C12H20CoN2O12 in C2/m
functional: rVV10
atomic volume: 9.2 Å^3/atom
observed: volume = 9.18 Å³/atom (293 K, diffraction)

AgF$_{2}$H in R$\bar{3}$m, biaxial ε$_{∥}$ = +1%, (0001) plane
functional: PET-OMat-S+D3(BJ) (machine-learned potential)
atomic volume: 14.5 Å^3/atom